At the DD-RSH-CAM level, YGa2AlN4 (No. 82) shows a calculated VBM–CBM gap of 3.7 eV.
According to rigid-ion Morse (force field), Sr2CoO3 (No. 71) (same cell size and shape as Ca2CoO3) (remark: doubtful: it relaxed to a cell whose proportions differ from the given one's by over 8%) has a lowest zone-centre optic mode frequency (negative when imaginary) of 62.10 1/cm.
At the PET-OMAD-S (machine-learned potential) level, Mo2RhPt (No. 47) shows a ΔHf of -0.3 eV per atom.
At the hybrid DFT (HSE06) level, Zr3RhCu2Al3 (No. 189) shows a lowest zone-centre optic mode frequency (negative when imaginary) of 123.9 1/cm.
According to DFT (PBEsol), AgGaSnO4 (No. 82) (same cell size and shape as AgScSnO4) has a lowest zone-centre optic mode frequency (negative when imaginary) of 34.09 1/cm.
According to PET-OMat-S (machine-learned potential), LiInRuH6 (No. 149) has a ΔHf of -0.1 eV per atom.
At the hybrid DFT (HSE06) level, Ba2OS (No. 166) shows a calculated direct band gap of 3.228 eV.
According to hybrid DFT (HSE06), RbK2ReO4 (No. 82) (+1.6% (001) biaxial strain) has a calculated direct band gap of 3.475 eV, an E_strain of 1.949 meV per atom and a mean in-plane stress σ∥ (positive = tensile) of 0.949 GPa.
According to DSH, Cd3Zn2S5 (R3m) has a calculated direct band gap of 2.791 eV.
According to PET-MAD-S 1.6 (machine-learned potential), Sr2AlAsO6 (No. 225) has a Voigt–Reuss–Hill shear modulus of 138.0 GPa, a VRH Young's modulus of 331.6 GPa, a Hill-averaged Poisson ratio of 0.202, a longitudinal sound velocity vl (polycrystalline) of 7.996 km/s, a transverse acoustic velocity vT in polycrystalline form of 4.888 km/s and a ΘD (elastic) of 728.5 K.
At the DFT (r2SCAN) level, SiO2 (Ibam) (-3.6% uniaxial strain along [100], other dimensions held) shows an average nearest-neighbor distance of 1.608 Å, a shortest O nearest-neighbour distance of 1.605 Å and a longest O bond length in the first coordination shell of 1.625 Å.
At the LDA (VWN) level, Fe2Al3 (No. 164) (remark: not the ground state) shows an electronic DOS in a window of about ±0.2 eV centered on the Fermi energy of 0.860 states/eV per atom, a spin polarization around the Fermi energy of -49.45 % and a largest atomic spin magnetic moment of 1.649 μ_B.
According to DFT (PBEsol), Ca2AgZn (No. 123) has a ΔHf of -0.2 eV per atom.
According to DFT (PBEsol), CaLiIn5 (P4/mmm) (remark: without LO-TO splitting) has a maximum zone-center phonon frequency (no LO-TO splitting) of 354 1/cm.
According to PBEsol+DMFT, Zr3TiP2Se4 (No. 6) has a calculated VBM–CBM gap of 0.0 eV.
At the DFT (r2SCAN) level, HfTiVN3 (No. 156) (-1.6% (0001) biaxial strain) (remark: without LO-TO splitting) shows a maximum zone-center phonon frequency (no LO-TO splitting) of 590 1/cm.
According to hybrid DFT (HSE06), LaCo2Si2 (No. 139) (same cell size and shape as LaOs2Si2) has an electronic DOS in a window of about ±0.2 eV centered on the Fermi energy of 0.282 states/eV per atom, a spin polarization around the Fermi energy of 3.18 % and a largest atomic spin magnetic moment of 1.802 μ_B.
According to DFT (PBEsol), Fr2Au6Se3S (No. 8) has a ρ of 8.711 g/cm3, an average nearest-neighbor distance of 2.609 Å, an a-axis length of 15.23 Å, a unit-cell parameter b of 6.230 Å, a cell length c of 10.77 Å and a cell angle beta (conventional cell) of 135.0 deg.
At the r2SCAN+D3(BJ) level, InNbO4 (No. 30) (-1.2% (001) biaxial strain) shows a static εr of 18.
According to MVS, Ga2At3 (I41/amd) (remark: doubtful: the k-mesh, or the interpolation on it, may be too coarse) has an electronic DOS in a window of about ±0.2 eV centered on the Fermi energy of 0.122 states/eV per atom.
At the DFT-LDA level, Ca2Al3SnGe4 (No. 8) shows an electronic DOS in a window of about ±0.4 eV centered on the Fermi energy of 0.222 states/eV per atom.
According to PET-OMat-S (machine-learned potential), LiCu2Sb2 (No. 139) has a lowest zone-centre optic mode frequency (negative when imaginary) of -98.53 1/cm.
At the SCAN+rVV10 level, PbS (No. 166) (same cell size and shape as HgS) shows an electronic DOS in a window of about ±0.4 eV centered on the Fermi energy of 0.035 states/eV per atom.
According to hybrid DFT (HSE06), Rb2CaCdF6 (No. 225) has a calculated VBM–CBM gap of 7.2 eV.
According to DFT-LDA, AlP (No. 136) has a calculated VBM–CBM gap of 1.6 eV. In the lab, AlP (zinc blende, F-43m) shows a band gap of 2.43 eV (298 K).
According to TM, BeZn2HgTe4 (P-42m) has a ΔHf of -0.2 eV per atom.
At the DFT (r2SCAN) level, Ba4ZrSnO8 (No. 65) shows a conduction-band effective mass of 0.54 m_0.
According to hybrid DFT (HSE06), WAl5 (No. 167) (remark: doubtful: it includes the strain energy of another functional's geometry) has a ΔHf of -0.2 eV per atom.
At the hybrid DFT (HSE06) level, VNb (Fd-3m) shows a calculated VBM–CBM gap of 0.0 eV.
At the hybrid DFT (HSE06) level, rhombohedral Ba2BiTaO6 (+1% (10-10) biaxial strain) (remark: doubtful: the cells may differ in a second way, such as a distortion that only some of them made, so their differences needn't come from the stated change) shows a calculated direct band gap of 3.557 eV. Measurements on Ba2BiTaO6 (R-3) find a band gap of 3.2 eV (film, 40 nm, optical absorption).
According to r2SCAN+D3(BJ)-ATM, ZnSeF (No. 5) (+1.6% (001) biaxial strain) has a mean atomic volume of 21 Å³/atom.
At the DFT (PBEsol) level, Ga3AlSb3As (No. 8) shows a mean atomic volume of 27 Å³/atom.